- InGaNAs in R3m: MACE-MPA-0 (machine-learned potential) (remark: without LO-TO splitting) highest Γ-point phonon frequency 472 cm^-1
- 27R-silicon carbide, +3% [11̄00] uniaxial strain: non-SCC DFTB (tight binding) (remark: without LO-TO splitting) highest Γ-point phonon frequency 793 cm^-1 [measured: unstrained SiC (3-layer polytype, F-43m): highest zone-centre phonon = 795 cm⁻¹ (Raman)]